DFT (PBE) gives rhombohedral Zr2Rh2BiSb (R3m, no. 160) (uniaxial [0001] strain of +1%) a volume per atom of 22 A^3/atom.
DFT (PBEsol) gives MnZn (Pm-3m) (-1% biaxial strain in the (110) plane) a volume per atom of 13 A^3/atom. Experiment gives unstrained MnZn (Pm-3m) a volume of 14.47 Å³/atom (diffraction).
PET-OMat-S (machine-learned potential) gives orthorhombic IrCoNiSi6 (Imm2, no. 44) a volume per atom of 14 A^3/atom.
TPSS gives hexagonal AgInSn2 (P-6m2, no. 187) (uniaxial [11-20] strain of -3%) a volume per atom of 26 A^3/atom.
optB86b-vdW predicts that Cu has a volume per atom of 12 A^3/atom. Experiment gives it a volume of 11.60 Å³/atom (diffraction).
SevenNet-0 (machine-learned potential) predicts that tetragonal SrY2Si2 (P4mm, no. 99) (uniaxial [001] strain of +2%) (remark: doubtful: it relaxed to a cell whose proportions differ from the given one's by over 8%) has a volume per atom of 36 A^3/atom.
MACE-MPA-0+D3(BJ) (machine-learned potential) predicts that InCuGa2O4 (P-6m2) (-0.8% biaxial strain in the (10-10) plane) has a volume per atom of 12 A^3/atom.
DFT (PBEsol) gives tetragonal HfSnTe4 (P-4m2, no. 115) a volume per atom of 30 A^3/atom.
DFT (PBE) predicts that Cs2PdC2 (P-3m1) has a volume per atom of 30 A^3/atom. Experiment gives Cs2PdC2 (P-3m1) a volume of 29.02 Å³/atom (diffraction).
MEAM (force field) gives orthorhombic MnFeNi2 (Imm2, no. 44) (+1% (100) biaxial strain) a volume per atom of 12 A^3/atom.
PET-OMAD-S (machine-learned potential) gives monoclinic TaNbW2 (C2/m, no. 12) (C2/m atomic arrangement with 67% mixed pairs) a volume per atom of 17 A^3/atom.
DFT (PBE) predicts that tetragonal KCaI3 (P4/mbm, no. 127) has a volume per atom of 45 A^3/atom.
GFN1-xTB (tight binding) gives GaB3N2As2 (Pmm2) (remark: doubtful: it relaxed to a cell whose proportions differ from the given one's by over 8%) a volume per atom of 14 A^3/atom.
DFT (PBEsol) gives tetragonal InGa2Sb3 (I-4m2, no. 119) a volume per atom of 31 A^3/atom.
EAM (force field) gives tetragonal Cu15Al4 (P4/mmm, no. 123) (+3% (001) biaxial strain) a volume per atom of 13 A^3/atom.
DFT (PBEsol) predicts that WC-type VN (P-6m2) has a volume per atom of 8 A^3/atom. Experiment gives VN (Fm-3m) a volume of 8.82 Å³/atom (293 K, diffraction).